Calculated properties

cubic AlCu$_{2}$Ni (F$\bar{4}$3m, cubic) by SevenNet-0 (machine-learned potential) (remark: without LO-TO splitting) => highest zone-center phonon 273 cm⁻¹
tetragonal CuMgZn (I4mm, tetragonal) by r²SCAN => volume 14.8 Å³ per atom
LaFe2Ge2 (I4/mmm) by r²SCAN => volume 17.2 Å³ per atom
LaYTl2Te3S (Pm) by optB88-vdW (remark: doubtful: it includes the strain energy of another functional's geometry) => formation energy -1.26 eV per atom
trigonal At$_{3}$KNa$_{2}$ (P$\bar{3}$m1, trigonal) by PET-MAD-S 1.6 (machine-learned potential) => formation energy -1.43 eV per atom
VFe4AlSi2 (R-3m), -0.75% biaxial strain in the (10-10) plane by GGA-PBEsol => energy relative to the unstrained cell 1.994 meV/atom, mean in-plane stress, positive in tension -4.054 GPa
tetragonal BaGaSr$_{2}$ (P4/mmm, tetragonal) by GGA-PBEsol => resistivity times mean free path, ρλ (mean over directions) 22.55 10⁻¹⁶ Ω m², resistivity times mean free path, ρλ (in the basal plane) 19.79 10⁻¹⁶ Ω m², resistivity times mean free path, ρλ (along c) 31.28 10⁻¹⁶ Ω m², Poisson's ratio (Hill average) 0.224, longitudinal speed of sound in a polycrystal 2.851 km/s, transverse speed of sound in a polycrystal 1.701 km/s
tetragonal SeTi$_{2}$ (P4/nmm, tetragonal) by revTPSS => volume 17.5 Å³ per atom; vs observed: SeTi2 (Pnnm): volume 16.46 Å³/atom (diffraction)
tetragonal CaSrZn (P4/nmm, tetragonal) by HSE => lowest optical phonon at the zone centre (negative if imaginary) 63.16 cm⁻¹
cubic AgCuGaIr (F$\bar{4}$3m, cubic) by MS0 => density of states within about 0.2 eV of the Fermi level 0.359 states/eV per atom, mean Fermi velocity 7.492 10⁵ m/s
triclinic Cs$_{2}$SSe$_{4}$TeV$_{2}$ (P1, triclinic) by MACE-MPA-0 (machine-learned potential) => bulk modulus 10 GPa
orthorhombic ordered Ta$_{0.5}$Nb$_{0.5}$Ni$_{3}$ (Cmmm, orthorhombic) by LDA (VWN) (remark: doubtful: it includes the strain energy of another functional's geometry) => energy of mixing from TaNi3 and NbNi3 in the I4/mmm structure 0.185 meV/atom